DFT results

MS-PBEl gives a neutral Ga-on-Si antisite (site 2 of 2) in CuGaSi2O6 [R3] (40-atom cell) a computed largest energy gap near the Fermi level of 0.881 eV and a computed HOMO-LUMO gap of 0.000 eV.

Experiment gives undoped MgSiN2 (wurtzite-type superstructure, orthorhombic, Pna21) a band gap of 5.6 eV (powder, X-ray absorption and emission spectroscopy). DFT (r2SCAN) gives As substituting for Si in orthorhombic MgSiN2 [Pna21] (1 in 8) a computed largest energy gap near the Fermi level of 2.378 eV and a computed HOMO-LUMO gap of 0.870 eV.